{"compound": "MgFe6Ge6", "space_group": "P6/mmm", "method": "DFT-r2SCAN", "mean atomic volume [Å3/atom]": 13.8, "experiment": "volume 13.76 Å³/atom (diffraction)"}
{"compound": "LaTiO2N", "space_group": "Imma", "method": "DFT-HSE06", "formation enthalpy [eV/atom]": -2.78}
{"compound": "LiN", "space_group": "I-4m2", "method": "DFT-r2SCAN", "mean atomic volume [Å3/atom]": 9.6}
{"compound": "Ba3Cu2Te4", "space_group": "I-42d", "method": "DFT-PBE", "net spin moment [Bohr magnetons per atom]": 0.00}